DFT results

MACE-MPA-0 (machine-learned potential) run on greenockite (CdS), +1% uniaxial strain along [0001] finished: ΔE vs. the undeformed cell = 0.544 meV/atom, axial stress under uniaxial loading (tensile positive) = 0.670 GPa
optB88-vdW run on Mg2Ti3Ag [P4/mmm, #123] (remark: doubtful: it relaxed to a cell whose proportions differ from the given one's by over 8%) finished: formation energy from the elements = 0.22 eV atom⁻¹
vdW-DF-C09 run on Mg2Zn3Se4Te [Imm2, #44] finished: cell volume per atom = 25.7 Å3/atom
r²SCAN run on WMoN [C2/m, #12] finished: electronic density of states near the Fermi level (within about 0.2 eV) = 0.517 states/eV per atom, isotropically averaged Drude plasma energy = 4.127 eV, directionally averaged resistivity–mean free path product = 12.63 10⁻¹⁶ Ω m²
r²SCAN run on Ca2Au2AsP [C2/m, #12] finished: θD from elastic constants = 264.7 K
vdW-DF-cx run on Sr3Al2S6 [I4/mmm, #139] finished: cell volume per atom = 23.2 Å3/atom
r²SCAN run on Hf2GeN [P63/mmc, #194], -1.2% biaxial strain in the (0001) plane finished: lowest q = 0 optical phonon frequency ν_opt (minus sign if imaginary) = 63.40 cm⁻¹
HSE06 run on MgZn2S2Se [I-4m2, #119] finished: calculated band gap Eg = 3.17 eV
PET-OMAD-S (machine-learned potential) run on Be2SeS [Cmmm, #65] finished: shear modulus (VRH average) = 40.24 GPa, Hill Young's modulus EH = 103.2 GPa, maximum zone-centre vibrational frequency of the computational cell = 594.6 cm⁻¹, mixing energy relative to BeS and BeSe in the P42/mnm structure = 7.624 meV/atom, polycrystalline Poisson's ratio ν (Hill average) = 0.282, longitudinal acoustic velocity (polycrystalline average) = 6.339 km/s
GFN1-xTB (tight binding) run on r-BN, +1.5% biaxial strain in the (0001) plane finished: cell volume per atom = 9.5 Å3/atom; vs experiment: unstrained BN (F-43m): volume = 5.91 Å³/atom (diffraction)
HSE06 run on Al2GeTe [I-42d] finished: calculated minimum direct energy gap = 1.631 eV
r²SCAN run on ScAlN2 [P3m1], -1.6% biaxial strain in the (0001) plane finished: lowest q = 0 optical phonon frequency ν_opt (minus sign if imaginary) = 96.65 cm⁻¹, orientation-averaged phonon thermal conductivity at 300 K = 67.68 W/m·K, κL (⊥ c, 300 K) = 83.68 W/m·K, κL along the c axis at 300 K = 35.69 W/m·K, isotropic average of the lattice thermal conductivity tensor at 300 K in the absence of isotopic disorder = 67.72 W/m·K
HSE06 run on Sr2HgO2Br2 [C2/m] finished: calculated band gap Eg = 4.59 eV
PET-OMAD-S (machine-learned potential) run on Co4Ni4AsP3 [I4mm, #107] (remark: without LO-TO splitting) finished: highest Γ-point phonon frequency = 479 cm⁻¹
r²SCAN run on Sn2Si2CGe3 [Amm2, #38], -4.5% uniaxial strain along [001] finished: cell volume per atom = 21.2 Å3/atom
LDA run on wurtzite InP [P63mc, #186], +1% uniaxial strain along [1-100] finished: calculated minimum direct energy gap = 0.398 eV; vs experiment: InP (P63mc): band gap = 1.42 eV (nanostructure, 300 K, photoluminescence)
optB88-vdW run on Ca2AlF8 [C2/m, #12] finished: electronic density of states near the Fermi level (within about 0.4 eV) = 1.058 states/eV per atom
HSE03 run on Ni2Ga2Sn [P-3m1, #164] finished: electronic density of states near the Fermi level (within about 0.2 eV) = 0.201 states/eV per atom
PET-OMat-S+D3(BJ) (machine-learned potential) run on PbCl4 [I-42m, #121], at 3 GPa (remark: without LO-TO splitting) finished: highest Γ-point phonon frequency = 336 cm⁻¹
WC run on MgCuP [P-62m] finished: electronic density of states near the Fermi level (within about 0.2 eV) = 0.034 states/eV per atom
RPA@r²SCAN run on ReB3 [R-3m, #166] finished: formation energy from the elements = -0.07 eV atom⁻¹
HISS run on Ta3Mn3Ir3Al2Tl [Imm2], -1.5% biaxial strain in the (001) plane finished: calculated minimum direct energy gap = 1.681 eV, ΔE vs. the undeformed cell = 9.215 meV/atom, average of the two in-plane principal stresses (tension taken as positive) = -6.809 GPa
HSE06 run on BaLaZn2Si2 [P-3m1], -1% biaxial strain in the (0001) plane finished: electronic density of states near the Fermi level (within about 0.2 eV) = 0.454 states/eV per atom, ΔE vs. the undeformed cell = 2.260 meV/atom, average of the two in-plane principal stresses (tension taken as positive) = -1.554 GPa
MACE-MPA-0 (machine-learned potential) run on HfZr3Ge2N2 [P3m1, #156] finished: lowest q = 0 optical phonon frequency ν_opt (minus sign if imaginary) = 67.13 cm⁻¹
MACE-MPA-0 (machine-learned potential) run on AgGeNO [Pmc21, #26] finished: formation energy from the elements = -0.50 eV atom⁻¹
HISS run on Nb5In3 [Cmmm, #65] finished: calculated band gap Eg = 0.00 eV
SOGGA run on Ag3Al5 [Cmm2] finished: electronic density of states near the Fermi level (within about 0.2 eV) = 0.359 states/eV per atom
RS-DDH+SOC run on CdAg2TiS4 [I-4, #82], on the lattice of MgAg2TiS4 finished: calculated band gap Eg = 2.03 eV
PBEsol run on In5N2AsSb2 [Cm, #8] finished: cell volume per atom = 24.2 Å3/atom
SevenNet-0 (machine-learned potential) run on Ba3PbSn2O9 [P-3m1, #164] finished: cell volume per atom = 15.3 Å3/atom
HSE06 run on Cu2PtNiAl2 [P4mm, #99] (remark: doubtful: the cell is unstable against strain in DFT) finished: C11 = 105.4 GPa, C12 = 188.0 GPa, C13 = 134.1 GPa, C33 = 235.1 GPa, C44 = 100.8 GPa
HSE06 run on CuMg2AlTe4 [I-42m] finished: calculated band gap Eg = 2.50 eV